First-principles data

DFT-PBEsol gives monoclinic MnFe₂Ni₃ [C2/m, monoclinic] ((100) biaxial strain, ε_∥ = -1.5%, ε_⊥ = 0) a mean nearest-neighbour (NN) spacing of 2.434 angstrom, a shortest Fe nearest-neighbour distance of 2.416 angstrom and a d_max from Fe to its first coordination shell of 2.506 angstrom.
HSE03 gives monoclinic ordered Hf₀.₅Zr₀.₅O₂ [Pc, monoclinic] (at p = 10 GPa) a calculated band gap of 5.70 eV.
As measured, ZrN (Fm-3m) has a volume of 11.99 Å³/atom (diffraction). DFT-r2SCAN predicts that ZrN [P63/mmc] has a volume per atom of 12.1 Å³ per atom.
DFT-PBEsol predicts that monoclinic Zn₆GaAl₃O₁₂ [Cm, monoclinic] ((001) biaxial strain, ε_∥ = +2%, ε_⊥ = 0) has a calculated minimum direct band gap of 1.306 eV.
PET-OMAD-S (machine-learned potential) gives orthorhombic tridymite (silicon(IV) oxide) [C222₁, orthorhombic] (+2% (001) biaxial strain) a lowest zone-centre optic mode frequency (negative when imaginary) of 40.46 cm^-1.
MACE-MPA-0 (machine-learned potential) predicts that Be3Ga [P-6m2] (remark: doubtful: it relaxed to a cell whose proportions differ from the given one's by over 8%) has a volume per atom of 10.3 Å³ per atom.
PBE+D3(BJ) gives HfPtS2Se2 [Pm] (+4.5% shear strain between [010] and [100]) a mean nearest-neighbour (NN) spacing of 2.476 angstrom, a shortest S nearest-neighbour distance of 2.411 angstrom and a d_max from S to its first coordination shell of 2.581 angstrom.
DFT-r2SCAN predicts that tetragonal Mn₂CoPd [P4/mmm, tetragonal] has a net magnetization of 2.37 μ_B/atom.
MACE-MPA-0+D3(BJ) (machine-learned potential) predicts that monoclinic ordered Mg₀.₅Zn₀.₅O [Pm, monoclinic] (-1.5% (001) biaxial strain) has an elastic strain energy of 2.915 meV/atom and a mean in-plane normal stress in the tension-positive convention of -2.569 GPa.
RPBE predicts that trigonal Hf₂ZrVSe₈ [P-3m1, trigonal] (remark: doubtful: it includes the strain energy of another functional's geometry) has an enthalpy of formation of -1.15 eV per atom.
DFT-PBEsol gives tetragonal Ge₂HfTiO₆ [I4mm, tetragonal] a lowest zone-centre optic mode frequency (negative when imaginary) of -187.8 cm^-1.
Experiment gives AuZr2 (I4/mmm) a volume of 20.52 Å³/atom (diffraction). DFT-PBE predicts that tetragonal AuZr₂ [I4/mmm, tetragonal] has a volume per atom of 21.3 Å³ per atom.
DFT-PBEsol gives hexagonal VSiC₂ [P6₃mc, hexagonal] (keeping the TaSiC₂ lattice) a mean nearest-neighbour (NN) spacing of 1.968 angstrom and a mean distance between the vanadium site and the 4 closest atoms of 2.022 angstrom.
SevenNet-l3i5 (machine-learned potential) gives rhombohedral ordered InP₀.₅Sb₀.₅ [R3m, rhombohedral] a volume per atom of 31.6 Å³ per atom.
DFT-PBEsol predicts that Co2Al5 [P63/mmc] (+2.4% biaxial strain in the (0001) plane) has a density of electronic states g(E) within roughly 0.4 eV on either side of the Fermi level of 0.310 states/eV per atom and a mean in-plane normal stress in the tension-positive convention of 6.556 GPa.
HSE03 predicts that La2YAlO6 [P4/mmm] has a calculated band gap of 2.99 eV.
DFT-PBE gives monoclinic In₂GaAlO₆ [Cm, monoclinic] ((001) biaxial strain, ε_∥ = +3%, ε_⊥ = 0) an electron effective mass m* of 0.20 m0.
r2SCAN+D3(BJ) gives monoclinic ordered ZrSe₀.₅Te₁.₅ [Pm, monoclinic] an enthalpy of formation of -1.18 eV per atom.
Measurements on NiSi2 (Fm-3m) find a formation enthalpy of -0.325 eV/atom (298 K). DFT (LDA) predicts that tetragonal nickel disilicide [I4/mmm, tetragonal] has an enthalpy of formation of -0.05 eV per atom.
PET-OMat-S (machine-learned potential) predicts that a 2D slab of cobalt(IV) oxide (uniaxial strain of +3.2% in the sheet plane, transverse to the shortest primitive vector) has an elastic strain energy of 9.103 meV/atom and a uniaxial stress (tension positive) of 3.868 N/m.
DFT-PBEsol predicts that trigonal PbVGe₂ [P3m1, trigonal] (remark: doubtful: it includes the strain energy of another functional's geometry) has an enthalpy of formation of 0.24 eV per atom.
When unstrained SnSb (alloy, R-3m) is measured, the band gap is 0 eV (metallic, no gap). SCAN predicts that rock-salt tin antimonide (+0.5% axial strain in the [001] direction) has a calculated band gap of 0.00 eV.
DFT-PBE predicts that tetragonal Pd₅InAs [P4/mmm, tetragonal] (+1% (001) biaxial strain) has a volume per atom of 16.8 Å³ per atom.
DFT-PBEsol predicts that orthorhombic Ta₂Nb₂VN₅ [Imm2, orthorhombic] has an enthalpy of formation of -1.17 eV per atom.